DFT results

* Co<sub>7</sub>Rh [Imm2]: MACE-MPA-0 (machine-learned potential) volume 11.4 Å³/atom
* Sn3SiSe8 [C222]: r2SCAN volume 27.5 Å³/atom
* CuP2 [P21/c]: MACE-MPA-0 (machine-learned potential) volume 16.2 Å³/atom; vs experiment: volume = 16.14 Å³/atom (diffraction)
* ordered Cd<sub>0.75</sub>Mg<sub>0.25</sub>S [Cm]: PBEsol volume 24.2 Å³/atom